DFT results

formula  space group  system  method  result  measured
Ta2O5  Pmm2  -  optB88-vdW  electron effective mass 0.57 m₀  -
barium scandium tantalum oxide (Ba₂ScTaO₆)  Pmm2, orthorhombic  -  GGA-PBEsol  density 7.167 g/cm^3; mean NN distance 2.155 Å; lattice parameter a 4.083 Å; b-axis lattice constant 8.274 Å; c 4.091 Å; mean distance between the scandium site and the 5 closest atoms 2.073 Å  -
ReS₂SnTe₂  Pmn2₁, orthorhombic  -  r2SCAN+D3(BJ)  heat of formation -0.16 eV atom⁻¹  -
CdAs  F-43m  -  GGA-PBE  density 5.428 g/cm^3; mean NN distance 2.650 Å; lattice parameter a 6.120 Å; minimum pair distance r_min around Cd sites 2.650 Å  CdAs (orthorhombic, Pbca): density = 6.63 g/cm³
zinc bismuth telluride (ZnBi₂Te₄)  -  2D slab, ε_biax = +1.2% in plane  revPBE  electron affinity (EA) 4.42 eV  -
ordered PtGe₀.₅Si₀.₅  Pmc2₁, orthorhombic  uniaxial strain ∥ [010]: +1.5%  GGA-PBEsol  cell volume per atom 15.8 Å³ per atom  -
intermetallic Fe₃Co₂Ni  P4/mmm, tetragonal  -  revPBE  net magnetic moment μ 2.12 μB/atom  -
diamond-structure elemental lead  -  -  r²SCAN  density of states N(E) averaged over approximately E_F ± 0.2 eV 0.246 states/eV per atom; avg. Fermi velocity v_F 8.825 10⁵ m/s  -
ordered Ge₀.₂₅Si₀.₇₅  P2/m, monoclinic  +1.6% (001) biaxial strain  r²SCAN  total energy per atom referenced to zero strain 6.819 meV/atom; mean in-plane stress σ_∥ (positive = tensile) 3.291 GPa  -
intermetallic Co₂FeAl  Fm3̄m, cubic  -  GGA-PBE  avg. Fermi velocity v_F 6.377 10⁵ m/s; maximum spin magnetic moment on a single atom 2.742 μB  CoFe0.5Al0.5 (Pm-3m): ordered moment = 2.68 μB (film, 10 nm, for Fe, 300 K, XMCD sum rules)
ordered Sn₀.₇₅Ge₀.₂₅O  Cm, monoclinic  -  rev-vdW-DF2  heat of formation -1.39 eV atom⁻¹  -
hafnium zirconium niobium nitride (HfZrNbN₃)  P3m1, trigonal  uniaxial strain ∥ [0001]: +1.5%  PET-OMAD-S (machine-learned potential)  cell volume per atom 11.3 Å³ per atom  -
CsScMo2O8  P-3m1  -  CHGNet 0.3.0 (machine-learned potential)  bulk modulus 17 GPa  -
ordered Cd₀.₂₅Zn₀.₇₅S₀.₇₅Te₀.₁₂₅Se₀.₁₂₅  Pm, monoclinic  +2% (100) biaxial strain  HSE06@PBE  calculated E_gap 1.49 eV  -
ordered Sn₀.₁₂₅Ge₀.₁₂₅Si₀.₇₅  R3m, rhombohedral  -  GFN1-xTB (tight binding)  cell volume per atom 23.2 Å³ per atom  -
gallium aluminum nitride (Ga₂AlN₃)  P3m1, trigonal  +3% (0001) biaxial strain, out-of-plane dimension fixed  GW (G₀W₀@LDA)  calculated E_gap 3.14 eV  Ga2AlN3 (alloy, P63mc): band gap = 4.09 eV (film, photoluminescence peak)